{"formula": "rhombohedral BaSrAuGa", "sg": "R3m", "xc": "PET-MAD-S 1.6 (machine-learned potential)", "Hill shear modulus [GPa]": 5.00, "Young's modulus (Voigt–Reuss–Hill average) [GPa]": 13.45, "C11 [GPa]": 45.42, "C12 [GPa]": 12.99, "C13 [GPa]": 4.92, "C33 [GPa]": 14.63}
{"formula": "rhombohedral CdZn3Sn2O8", "sg": "R-3m", "xc": "DFT (PBEsol)", "Hill shear modulus [GPa]": 43.18, "Young's modulus (Voigt–Reuss–Hill average) [GPa]": 118.8, "C11 [GPa]": 228.7, "C12 [GPa]": 128.4, "C13 [GPa]": 118.9}
{"formula": "monoclinic strontium cyanamide", "sg": "C2/m", "xc": "DFT (PBEsol)", "Hill shear modulus [GPa]": 14.72, "Young's modulus (Voigt–Reuss–Hill average) [GPa]": 40.96, "frequency of the highest optical mode at Γ in the computed cell [1/cm]": 2045, "Poisson's ratio (Voigt–Reuss–Hill average)": 0.391, "longitudinal sound velocity vl (polycrystalline) [km s⁻¹]": 5.124, "polycrystalline shear wave velocity [km s⁻¹]": 2.169}
{"formula": "Hf4ZnSnN2", "sg": "P-6m2", "xc": "SevenNet-l3i5 (machine-learned potential)", "Hill shear modulus [GPa]": 56.75, "Young's modulus (Voigt–Reuss–Hill average) [GPa]": 151.1, "C11 [GPa]": 233.6, "C12 [GPa]": 132.6, "C13 [GPa]": 102.7, "C33 [GPa]": 208.0}
{"formula": "rhombohedral CdZn3Se3Te", "sg": "R3m", "xc": "PET-MAD-S 1.6 (machine-learned potential)", "Hill shear modulus [GPa]": 23.80, "Young's modulus (Voigt–Reuss–Hill average) [GPa]": 62.04, "C11 [GPa]": 88.18, "C12 [GPa]": 35.29, "C13 [GPa]": 31.51, "C33 [GPa]": 101.5}
{"formula": "cubic B4As3P", "sg": "P-43m", "xc": "PET-OMAD-S (machine-learned potential)", "Hill shear modulus [GPa]": 113.0, "Young's modulus (Voigt–Reuss–Hill average) [GPa]": 267.3, "frequency of the highest optical mode at Γ in the computed cell [1/cm]": 740.2, "mixing energy relative to BP and BAs in the F-43m structure [meV atom⁻¹]": 10.67, "Poisson's ratio (Voigt–Reuss–Hill average)": 0.183, "empirically predicted hardness HV [GPa]": 17.05}
{"formula": "monoclinic Cu2CdSiTe3Se", "sg": "Cm", "xc": "MACE-MPA-0 (machine-learned potential)", "Hill shear modulus [GPa]": 19.01, "Young's modulus (Voigt–Reuss–Hill average) [GPa]": 50.29, "Poisson's ratio (Voigt–Reuss–Hill average)": 0.323, "longitudinal sound velocity vl (polycrystalline) [km s⁻¹]": 3.635, "polycrystalline shear wave velocity [km s⁻¹]": 1.860, "ΘD (elastic) [K]": 205.4}
{"formula": "Mg4SnSiO8", "sg": "F-43m", "xc": "PET-OMat-S (machine-learned potential)", "Hill shear modulus [GPa]": 81.19, "Young's modulus (Voigt–Reuss–Hill average) [GPa]": 205.9, "frequency of the highest optical mode at Γ in the computed cell [1/cm]": 759.3, "mixing energy relative to Mg2SiO4 and Mg2SnO4 in the Fd-3m structure [meV atom⁻¹]": 30.58, "Poisson's ratio (Voigt–Reuss–Hill average)": 0.268, "longitudinal sound velocity vl (polycrystalline) [km s⁻¹]": 7.893}
{"formula": "cubic K2LiSb", "sg": "F-43m", "xc": "MACE-MPA-0+D3(BJ) (machine-learned potential)", "remark": "doubtful: the cell is unstable against strain in DFT", "Hill shear modulus [GPa]": 8.85, "Young's modulus (Voigt–Reuss–Hill average) [GPa]": 23.78, "C11 [GPa]": 41.10, "C12 [GPa]": 17.24, "C44 [GPa]": 7.24, "Poisson's ratio (Voigt–Reuss–Hill average)": 0.343}
{"formula": "trigonal BaGaBi", "sg": "P3m1", "xc": "DFT (PBEsol)", "Hill shear modulus [GPa]": 19.37, "Young's modulus (Voigt–Reuss–Hill average) [GPa]": 49.26, "C11 [GPa]": 66.34, "C12 [GPa]": 20.44, "C13 [GPa]": 26.99}
{"formula": "SrPdAuSi2", "sg": "I-4m2", "xc": "MACE-MPA-0 (machine-learned potential)", "Hill shear modulus [GPa]": 38.85, "Young's modulus (Voigt–Reuss–Hill average) [GPa]": 101.4, "C11 [GPa]": 145.9, "C12 [GPa]": 35.64, "C13 [GPa]": 71.23, "C33 [GPa]": 136.0}
{"formula": "AlHfBi", "sg": "P4/nmm", "xc": "PET-OMat-S (machine-learned potential)", "Hill shear modulus [GPa]": 24.53, "Young's modulus (Voigt–Reuss–Hill average) [GPa]": 65.67, "C11 [GPa]": 88.88, "C12 [GPa]": 60.83, "C13 [GPa]": 52.75, "C33 [GPa]": 98.66}
{"formula": "tetragonal CrAu2Pd", "sg": "P4/mmm", "xc": "MACE-MPA-0 (machine-learned potential)", "Hill shear modulus [GPa]": 47.23, "Young's modulus (Voigt–Reuss–Hill average) [GPa]": 127.4, "C11 [GPa]": 187.6, "C12 [GPa]": 108.1, "C13 [GPa]": 123.8, "C33 [GPa]": 176.5}
{"formula": "LaRh2Si2C", "sg": "I4/mmm", "xc": "MACE-MPA-0 (machine-learned potential)", "Hill shear modulus [GPa]": 61.13, "Young's modulus (Voigt–Reuss–Hill average) [GPa]": 161.6, "C11 [GPa]": 213.3, "C12 [GPa]": 129.9, "C13 [GPa]": 101.3, "C33 [GPa]": 266.9}
{"formula": "Sc2S3", "sg": "C2/c", "xc": "DFT (PBEsol)", "Hill shear modulus [GPa]": 42.49, "Young's modulus (Voigt–Reuss–Hill average) [GPa]": 104.7, "Poisson's ratio (Voigt–Reuss–Hill average)": 0.232, "longitudinal sound velocity vl (polycrystalline) [km s⁻¹]": 6.355, "polycrystalline shear wave velocity [km s⁻¹]": 3.754}
{"formula": "tetragonal SrRh2B2N", "sg": "I4/mmm", "xc": "SevenNet-0 (machine-learned potential)", "Hill shear modulus [GPa]": 38.11, "Young's modulus (Voigt–Reuss–Hill average) [GPa]": 107.2, "C11 [GPa]": 211.4, "C12 [GPa]": 195.7, "C13 [GPa]": 153.1, "C33 [GPa]": 291.7}
{"formula": "tetragonal NaLiGa2S4", "sg": "I-4", "xc": "PET-OMAD-S (machine-learned potential)", "Hill shear modulus [GPa]": 14.96, "Young's modulus (Voigt–Reuss–Hill average) [GPa]": 39.88, "C11 [GPa]": 68.69, "C12 [GPa]": 29.20, "C13 [GPa]": 34.53, "C33 [GPa]": 39.17}
{"formula": "MgS", "sg": "Pmmn", "xc": "DFT (r2SCAN)", "Hill shear modulus [GPa]": 16.31, "Young's modulus (Voigt–Reuss–Hill average) [GPa]": 43.50, "Poisson's ratio (Voigt–Reuss–Hill average)": 0.333, "longitudinal sound velocity vl (polycrystalline) [km s⁻¹]": 5.815, "polycrystalline shear wave velocity [km s⁻¹]": 2.908}
{"formula": "thortveitite (scandium disilicate)", "sg": "C2/m", "observed": "Young's modulus = 229 GPa (beta (type C), ceramic, 300 K, nanoindentation)", "xc": "PET-OMAD-S (machine-learned potential)", "Hill shear modulus [GPa]": 69.75, "Young's modulus (Voigt–Reuss–Hill average) [GPa]": 183.3, "Poisson's ratio (Voigt–Reuss–Hill average)": 0.314, "longitudinal sound velocity vl (polycrystalline) [km s⁻¹]": 8.704, "polycrystalline shear wave velocity [km s⁻¹]": 4.533, "ΘD (elastic) [K]": 669.5}
{"formula": "triclinic TiTeSe2S2", "sg": "P-1", "xc": "rVV10", "Hill shear modulus [GPa]": 22.21, "Young's modulus (Voigt–Reuss–Hill average) [GPa]": 55.18, "Poisson's ratio (Voigt–Reuss–Hill average)": 0.242}
{"formula": "tetragonal Zn2Ag2Al", "sg": "I4/mmm", "xc": "PET-MAD-S 1.6 (machine-learned potential)", "Hill shear modulus [GPa]": 21.73, "Young's modulus (Voigt–Reuss–Hill average) [GPa]": 60.22, "C11 [GPa]": 143.8, "C12 [GPa]": 59.98, "C13 [GPa]": 66.45, "C33 [GPa]": 118.2}
{"formula": "Sb3AsO4F4", "sg": "P1", "xc": "rVV10", "Hill shear modulus [GPa]": 9.83, "Young's modulus (Voigt–Reuss–Hill average) [GPa]": 25.36, "Poisson's ratio (Voigt–Reuss–Hill average)": 0.290}
{"formula": "tetragonal indium(III) arsenate", "sg": "I41/a", "xc": "SevenNet-l3i5 (machine-learned potential)", "Hill shear modulus [GPa]": 42.09, "Young's modulus (Voigt–Reuss–Hill average) [GPa]": 114.7, "C11 [GPa]": 270.3, "C12 [GPa]": 132.7, "C13 [GPa]": 98.12, "C33 [GPa]": 141.9}
{"formula": "TaW2NbP4", "sg": "P-6m2", "xc": "PET-OMat-S (machine-learned potential)", "Hill shear modulus [GPa]": 134.1, "Young's modulus (Voigt–Reuss–Hill average) [GPa]": 330.8, "C11 [GPa]": 312.7, "C12 [GPa]": 114.8, "C13 [GPa]": 144.6, "C33 [GPa]": 473.8}